Calculated properties

According to N12, rhombohedral Sn3Se5Te [R3] has a m_e* of 0.29 m_e.

According to MS-PBEl, tetragonal LiHfRh4Zn2 [P4/mmm] has a density of electronic states g(E) within roughly 0.2 eV on either side of the Fermi level of 0.481 states/eV per atom.

According to DFT (LDA), VP4 [C2/c] (+1% biaxial strain in the (100) plane) has a density of electronic states g(E) within roughly 0.2 eV on either side of the Fermi level of 0.495 states/eV per atom.

According to DFT (LDA), rhombohedral V2CAs2 [R-3m] has a density of electronic states g(E) within roughly 0.2 eV on either side of the Fermi level of 0.688 states/eV per atom.

According to DFT-r2SCAN, tetragonal URuGa5 [P4/mmm] has a density of electronic states g(E) within roughly 0.4 eV on either side of the Fermi level of 0.638 states/eV per atom and a largest atomic spin magnetic moment of 2.212 μ_B.

According to r2SCAN+rVV10, a sheet of WMo2ReS8 (-1% uniaxial strain along a shortest lattice vector) has a density of electronic states g(E) within roughly 0.2 eV on either side of the Fermi level of 0.327 states/eV per atom.

According to DFT-PBEsol, monoclinic ordered SrMg0.5Hg1.5 [Cm] has a density of electronic states g(E) within roughly 0.2 eV on either side of the Fermi level of 0.682 states/eV per atom, a Voigt–Reuss–Hill shear modulus of 11.60 GPa, a VRH Young's modulus of 31.60 GPa, a Poisson's ratio (Hill) of 0.363, an isotropic aggregate V_P of 2.585 km s⁻¹ and a polycrystalline transverse sound velocity of 1.200 km s⁻¹.

At the SevenNet-l3i5+D3(BJ) (machine-learned potential) level, monoclinic C4H16Cl4FeN2 [P2_1/c] (under 0.5 GPa pressure) (remark: without LO-TO splitting) shows a highest phonon wavenumber at q = 0 (without LO–TO splitting) of 3199 1/cm.

According to DFT-PBEsol, orthorhombic CsCrS2 [Immm] (FM state) has a net spin moment of 0.11 μB per atom.

At the optB88-vdW level, monoclinic NbMo2Pt2Ge6 [Cm] (remark: doubtful: it includes the strain energy of another functional's geometry) shows an E_f of 0.04 eV/atom.

At the SG4 level, V2Mn3CoSi2 [R3m] (remark: doubtful: the average over energy may be far from the value at the Fermi level itself, and can even change the other way) shows a density of electronic states g(E) within roughly 0.2 eV on either side of the Fermi level of 0.362 states/eV per atom.

At the DFT-PBEsol level, rhombohedral KGdTe2 [R-3m] (+1% axial strain in the [1-100] direction) shows a mean atomic volume of 35.0 Å3/atom. Experimentally, unstrained KGdTe2 (R-3m) has a volume of 35.66 Å³/atom (diffraction).

According to PBEsol+DMFT, tetragonal Mn6GaGe [P4/mmm] has a largest long-lived d-shell local moment in the paramagnetic state of 2.868 μ_B and a maximum instantaneous local moment of a d shell of 3.225 μ_B.

According to rMS-RPBEl, tetragonal Pt7Co [I4/mmm] (remark: not the ground state; doubtful: it includes the strain energy of another functional's geometry) has an E_f of -0.07 eV/atom.

At the DFT-HSE06 level, monoclinic MgLaIrGe2 [C2] shows a density of electronic states g(E) within roughly 0.4 eV on either side of the Fermi level of 0.332 states/eV per atom.

At the DFT-PBEsol level, cubic Ba2UCrO6 [Fm-3m] shows a bulk modulus of 155 GPa.